* GeBi2Te4, sheet: rev-vdW-DF2 a-axis lattice constant 4.307 Å, average nearest-neighbour interatomic distance 3.029 Å, thickness d from the bottommost to the topmost atom 11.33 Å
* Ru2RhNiAl4 [Pmm2, orthorhombic]: DFT (r2SCAN) a-axis lattice constant 3.010 Å, unit-cell edge length b 4.133 Å, unit cell dimension c 8.299 Å, ρ 7.587 g/cm3, average nearest-neighbour interatomic distance 2.523 Å, avg. distance from Ru to its 8 NNs 2.552 Å
* K2PtS2 [Immm, orthorhombic]: DFT (LDA) a-axis lattice constant 3.583 Å, unit-cell edge length b 6.865 Å, unit cell dimension c 9.170 Å, ρ 4.968 g/cm3, average nearest-neighbour interatomic distance 2.673 Å, avg. distance from S to its 2 NNs 2.344 Å [observed: a = 3.59 Å (diffraction, on the paper's own axes)]
* ordered InSe0.5S0.5, atomically thin sheet, bilayer, parallel stacking, S above a hollow site: PBE+D3(BJ) a-axis lattice constant 3.948 Å, average nearest-neighbour interatomic distance 2.596 Å, thickness d from the bottommost to the topmost atom 13.48 Å, centre-to-centre interlayer spacing 8.200 Å
* CaMgSi [Pnma]: DFT (PBE) a-axis lattice constant 7.466 Å, unit-cell edge length b 4.443 Å, unit cell dimension c 8.297 Å, ρ 2.232 g/cm3, average nearest-neighbour interatomic distance 2.861 Å, avg. distance from Mg to its 4 NNs 2.785 Å [observed: a = 7.476, b = 4.426, c = 8.301 Å (powder XRD, on the paper's own axes)]
* Sb2Te3, sheet: PBE+D3(BJ) a-axis lattice constant 4.239 Å, average nearest-neighbour interatomic distance 3.024 Å, thickness d from the bottommost to the topmost atom 7.406 Å
* YHfC4 [Pmmm, orthorhombic]: DFT (PBEsol) a-axis lattice constant 2.733 Å, unit-cell edge length b 3.615 Å, unit cell dimension c 6.120 Å, ρ 8.664 g/cm3, average nearest-neighbour interatomic distance 1.887 Å, avg. distance from Hf to its 12 NNs 2.388 Å
* ordered AlAs0.5Sb0.5 [R3m, rhombohedral]: DFT (LDA) a-axis lattice constant 4.162 Å, unit cell dimension c 20.45 Å, ρ 4.071 g/cm3, average nearest-neighbour interatomic distance 2.502 Å, avg. distance from Al to its 4 NNs 2.553 Å